neodymium tritelluride (NdTe3) (space group Cmcm, no. 63)
functional: rev-vdW-DF2
mean atomic volume: 30.9 A^3/atom
measured: NdTe3 (Ama2): volume 30.64 Å³/atom (diffraction)

Ni2Pd2Au3In2 (space group P1, no. 1), Cm atomic arrangement
functional: r2SCAN
mean atomic volume: 15.9 A^3/atom

UReB3 (space group P63/mmc)
functional: PBEsol
mean atomic volume: 11.1 A^3/atom
measured: volume 11.40 Å³/atom (diffraction)

YZnPTe (space group R-3m, no. 166)
functional: r2SCAN+D3(BJ)
mean atomic volume: 25.0 A^3/atom

C8H2F4S4 (space group C2/m, no. 12), under an applied pressure of 4.5 GPa
functional: r2SCAN+D4
mean atomic volume: 13.3 A^3/atom

RuCoCu2Al2 (space group Fmm2)
functional: PET-OMat-S (machine-learned potential)
remark: doubtful: it relaxed to a cell whose proportions differ from the given one's by over 8%
mean atomic volume: 13.3 A^3/atom

WZnAl2 (space group Pmm2, no. 25)
functional: vdW-DF-cx
mean atomic volume: 15.2 A^3/atom

K2FeSe2O6 (space group R-3m, no. 166)
functional: B3LYP
mean atomic volume: 15.8 A^3/atom